Calculated properties

GaBP2 (#115), (001) in-plane biaxial strain of +1%
functional: AM05
volume: 15.7 Å³ per atom

Pt-Cu-Al compound PtCuAl2 (#10)
functional: EAM (force field)
remark: doubtful: it relaxed to a cell whose proportions differ from the given one's by over 8%
volume: 14.3 Å³ per atom

wurtzite ZnS, at p = 5 GPa
functional: LDA
volume: 17.5 Å³ per atom
measured: ZnS (P63mc) at ambient pressure: volume 19.81 Å³/atom (diffraction)

SnSi7 (P-4m2)
functional: GFN1-xTB (tight binding)
volume: 23.0 Å³ per atom

antifluorite Na2O
functional: PET-OMAD-S (machine-learned potential)
volume: 14.2 Å³ per atom
measured: volume 14.25 Å³/atom (diffraction)

calcium carbide (CaC2) (#139)
functional: PBE
volume: 16.1 Å³ per atom
measured: CaC2 (P-1): volume 16.32 Å³/atom (diffraction)

tetragonal GeO2
functional: PBE
volume: 9.8 Å³ per atom
measured: volume 9.21 Å³/atom (diffraction)

half-Heusler ZrCoSb (#216)
functional: LDA
volume: 17.8 Å³ per atom

SiC (P3m1), +1.5% biaxial strain in the (0001) plane
functional: PBEsol
volume: 11.0 Å³ per atom
measured: unstrained SiC (R3m): volume 10.33 Å³/atom (diffraction)

zincblende CdTe, +1.5% uniaxial strain parallel to [001]
functional: PET-OMat-S (machine-learned potential)
volume: 36.5 Å³ per atom
measured: unstrained CdTe (F-43m): volume 34.01 Å³/atom (diffraction)

zincblende GaSb
functional: r2SCAN
volume: 28.9 Å³ per atom

CsCl-type MgY
functional: MACE-MPA-0 (machine-learned potential)
volume: 27.6 Å³ per atom
measured: volume 27.37 Å³/atom (diffraction)

AlBNAs (#160), (10-10) in-plane biaxial strain of +2.4%
functional: PBEsol
volume: 12.9 Å³ per atom

WC-type NbN
functional: r2SCAN
volume: 10.9 Å³ per atom
measured: volume 10.44 Å³/atom (diffraction)

CsCl-type YAu
functional: MACE-MPA-0 (machine-learned potential)
volume: 23.5 Å³ per atom
measured: volume 22.54 Å³/atom (diffraction)

Ag (#225)
functional: PET-OMat-S (machine-learned potential)
volume: 17.9 Å³ per atom
measured: volume 17.06 Å³/atom (diffraction)

metacinnabar (HgS)
functional: PBE
volume: 27.1 Å³ per atom
measured: volume 25.05 Å³/atom (diffraction)

CdBeSSe (R3m)
functional: PBEsol
volume: 20.7 Å³ per atom

AlBN2 (#115)
functional: PET-MAD-S 1.6+D3(BJ) (machine-learned potential)
volume: 7.9 Å³ per atom

CuAu-ordered GaAlN2 (P-4m2)
functional: PBE+D3
volume: 11.0 Å³ per atom

yttrium scandium nitride (YScN2) (#156)
functional: PET-OMAD-S (machine-learned potential)
volume: 15.1 Å³ per atom

fcc Ir (#225)
functional: r2SCAN
volume: 14.3 Å³ per atom
measured: volume 14.15 Å³/atom (diffraction)

halite (NaCl), (001) in-plane biaxial strain of +0.75%
functional: optB88-vdW
volume: 22.1 Å³ per atom
measured: unstrained NaCl (Fm-3m): volume 22.42 Å³/atom (295 K, diffraction)

Cu-Rh-Pt compound Cu2RhPt (#99)
functional: PBE
volume: 13.5 Å³ per atom

Ta2WRu (P4/mmm)
functional: PBEsol
volume: 16.0 Å³ per atom

strontium zinc antimonide (SrZn2Sb2) (#164)
functional: PET-OMAD-S (machine-learned potential)
volume: 26.3 Å³ per atom
measured: volume 27.06 Å³/atom (diffraction)

ordered Ti0.5Hf0.5C (#141)
functional: PBEsol
volume: 11.1 Å³ per atom

indium gallium aluminum phosphide (InGaAlP3) (#156), +0.8% uniaxial strain parallel to [0001]
functional: GFN1-xTB (tight binding)
volume: 23.3 Å³ per atom

KTaSe3 (Pm-3m)
functional: PET-OMAD-S (machine-learned potential)
volume: 25.6 Å³ per atom

In (I4/mmm), -1.2% uniaxial strain along [100]
functional: MACE-MPA-0 (machine-learned potential)
volume: 27.2 Å³ per atom
measured: unstrained In (I4/mmm): volume 25.49 Å³/atom (diffraction)

Ba-Li compound BaLi (#221)
functional: PET-OMAD-S (machine-learned potential)
volume: 40.5 Å³ per atom

rocksalt SnTe, at p = 3 GPa
functional: PBEsol
volume: 29.4 Å³ per atom
measured: SnTe (Fm-3m) at ambient pressure: volume 31.55 Å³/atom (diffraction)